BaSrMgTeO6 (space group F-43m) by r²SCAN → elastic stiffness C11 221 GPa, elastic stiffness C12 85.2 GPa, elastic stiffness C44 101 GPa
Ca$_6$Au$_5$Ge (space group No. 65) by r²SCAN → elastic stiffness C44 25.4 GPa, elastic stiffness C55 25.1 GPa, elastic stiffness C66 23.5 GPa
Sc$_2$Pt$_2$Ga$_3$Si (space group No. 8) by r²SCAN → elastic stiffness C11 261 GPa, elastic stiffness C12 82.2 GPa, elastic stiffness C13 79.4 GPa, elastic stiffness C22 241 GPa, elastic stiffness C23 123 GPa, elastic stiffness C33 183 GPa
Sc$_4$InSnN (space group No. 63) by r²SCAN → elastic stiffness C44 26.7 GPa, elastic stiffness C55 67.9 GPa, elastic stiffness C66 27.3 GPa
W$_3$Mo (space group No. 65) by r²SCAN → elastic stiffness C44 174 GPa, elastic stiffness C55 140 GPa, elastic stiffness C66 141 GPa
Ta$_3$NbW$_4$ (space group No. 47) by r²SCAN → elastic stiffness C44 91.5 GPa, elastic stiffness C55 63.0 GPa, elastic stiffness C66 61.9 GPa
YB$_2$C$_2$ (space group No. 140) by r²SCAN → elastic stiffness C11 513 GPa, elastic stiffness C12 225 GPa, elastic stiffness C13 35.1 GPa, elastic stiffness C33 237 GPa, elastic stiffness C44 81.7 GPa, elastic stiffness C66 179 GPa
Bi$_{17}$W$_3$O$_{33}$ (space group No. 1) by r²SCAN+U → elastic stiffness C45 2.0 GPa, elastic stiffness C46 1.8 GPa, elastic stiffness C56 -0.8 GPa
Hf$_2$RhCu$_3$ (space group No. 99) by r²SCAN → elastic stiffness C11 186 GPa, elastic stiffness C12 161 GPa, elastic stiffness C13 117 GPa, elastic stiffness C33 288 GPa, elastic stiffness C44 63.5 GPa, elastic stiffness C66 116 GPa
ScRhCu$_2$ (space group No. 123) by r²SCAN → elastic stiffness C11 216 GPa, elastic stiffness C12 124 GPa, elastic stiffness C13 116 GPa, elastic stiffness C33 212 GPa, elastic stiffness C44 92.0 GPa, elastic stiffness C66 52.0 GPa
YSc$_3$C$_2$S$_2$ (space group No. 156) by r²SCAN → elastic stiffness C11 245 GPa, elastic stiffness C12 71.8 GPa, elastic stiffness C13 58.8 GPa, elastic stiffness C33 272 GPa, elastic stiffness C44 87.0 GPa, elastic stiffness C14 -6.5 GPa
Nb$_3$CP (space group No. 63) by r²SCAN → elastic stiffness C11 375 GPa, elastic stiffness C12 162 GPa, elastic stiffness C13 177 GPa, elastic stiffness C22 313 GPa, elastic stiffness C23 172 GPa, elastic stiffness C33 432 GPa
Sr2Pt2Sn (space group C2/c) by r²SCAN → elastic stiffness C11 118 GPa, elastic stiffness C12 47.7 GPa, elastic stiffness C13 56.9 GPa, elastic stiffness C22 101 GPa, elastic stiffness C23 50.9 GPa, elastic stiffness C33 116 GPa
Gd3NiAlS7 (space group P63) by r²SCAN → elastic stiffness C11 113 GPa, elastic stiffness C12 34.5 GPa, elastic stiffness C13 48.5 GPa, elastic stiffness C33 107 GPa, elastic stiffness C44 39.5 GPa
CdIn$_4$I$_6$ (space group No. 128) by r²SCAN+rVV10 → elastic stiffness C11 26.7 GPa, elastic stiffness C12 12.6 GPa, elastic stiffness C13 14.9 GPa, elastic stiffness C33 30.1 GPa, elastic stiffness C44 13.8 GPa, elastic stiffness C66 13.7 GPa
Ag$_2$Pd(NO$_2$)$_4$ (space group No. 14) by r²SCAN → elastic stiffness C46 -1.5 GPa
Ti3Mn4Si4 (space group Immm) by r²SCAN → elastic stiffness C44 93.2 GPa, elastic stiffness C55 101 GPa, elastic stiffness C66 113 GPa
Zr$_2$MoRh (space group No. 225) by r²SCAN → elastic stiffness C11 316 GPa, elastic stiffness C12 93.7 GPa, elastic stiffness C44 53.1 GPa
Ba$_2$Pd$_6$AsP (space group No. 166) by r²SCAN → elastic stiffness C11 137 GPa, elastic stiffness C12 72.9 GPa, elastic stiffness C13 80.8 GPa, elastic stiffness C33 124 GPa, elastic stiffness C44 31.9 GPa, elastic stiffness C14 -12.3 GPa
ScSe2 (space group C2/m) by r²SCAN → elastic stiffness C46 12.1 GPa
Pd$_4$Pt$_3$Ga (space group No. 12) by r²SCAN → elastic stiffness C46 2.9 GPa
B2 MnZn by r²SCAN → elastic stiffness C11 99.1 GPa, elastic stiffness C12 91.4 GPa, elastic stiffness C44 107 GPa
BaGa$_2$H$_2$ (space group No. 164) by r²SCAN → elastic stiffness C11 121 GPa, elastic stiffness C12 20.0 GPa, elastic stiffness C13 20.8 GPa, elastic stiffness C33 66.4 GPa, elastic stiffness C44 44.3 GPa, elastic stiffness C14 -16.8 GPa
Ta$_2$V$_3$Ir (space group No. 194) by r²SCAN → elastic stiffness C11 367 GPa, elastic stiffness C12 174 GPa, elastic stiffness C13 174 GPa, elastic stiffness C33 431 GPa, elastic stiffness C44 104 GPa
SrMg$_2$Ga$_2$ (space group No. 139) by r²SCAN → elastic stiffness C11 82.9 GPa, elastic stiffness C12 17.9 GPa, elastic stiffness C13 30.6 GPa, elastic stiffness C33 79.0 GPa, elastic stiffness C44 35.9 GPa, elastic stiffness C66 32.0 GPa
C$_{12}$H$_{10}$BrNO (space group No. 2) by r²SCAN+rVV10 → elastic stiffness C24 -4.7 GPa, elastic stiffness C25 -2.6 GPa, elastic stiffness C26 0.6 GPa, elastic stiffness C34 -1.9 GPa, elastic stiffness C35 -3.3 GPa, elastic stiffness C36 2.0 GPa
NiSc$_2$B$_4$O$_{10}$ (space group No. 14) by r²SCAN+U → elastic stiffness C46 -6.2 GPa
AgTaWO$_6$ (space group No. 146) by r²SCAN → elastic stiffness C11 204 GPa, elastic stiffness C12 110 GPa, elastic stiffness C13 99.6 GPa, elastic stiffness C33 234 GPa, elastic stiffness C44 21.1 GPa, elastic stiffness C14 22.6 GPa
C40 VSi$_2$ by r²SCAN → elastic stiffness C11 403 GPa, elastic stiffness C12 57.3 GPa, elastic stiffness C13 78.2 GPa, elastic stiffness C33 466 GPa, elastic stiffness C44 146 GPa [experiment: C11 = 357.8 GPa (experimental value quoted from Chu et al. 1996), C12 = 50.6 GPa (experimental value quoted from Chu et al. 1996), C13 = 68.1 GPa (experimental value quoted from Chu et al. 1996), C33 = 422.3 GPa (experimental value quoted from Chu et al. 1996), C44 = 135.7 GPa (experimental value quoted from Chu et al. 1996)]
Sc2MgZr (space group P4/mmm) by r²SCAN → elastic stiffness C11 113 GPa, elastic stiffness C12 19.7 GPa, elastic stiffness C13 48.8 GPa, elastic stiffness C33 75.7 GPa, elastic stiffness C44 60.4 GPa, elastic stiffness C66 14.5 GPa
Mg$_3$Fe$_2$O$_5$ (space group No. 2) by r²SCAN+U → elastic stiffness C24 2.6 GPa, elastic stiffness C25 1.9 GPa, elastic stiffness C26 -4.0 GPa, elastic stiffness C34 14.0 GPa, elastic stiffness C35 12.4 GPa, elastic stiffness C36 1.6 GPa
BaZnS$_2$ (space group No. 62) by r²SCAN+rVV10 → elastic stiffness C11 60.6 GPa, elastic stiffness C12 28.3 GPa, elastic stiffness C13 45.3 GPa, elastic stiffness C22 90.6 GPa, elastic stiffness C23 33.5 GPa, elastic stiffness C33 71.4 GPa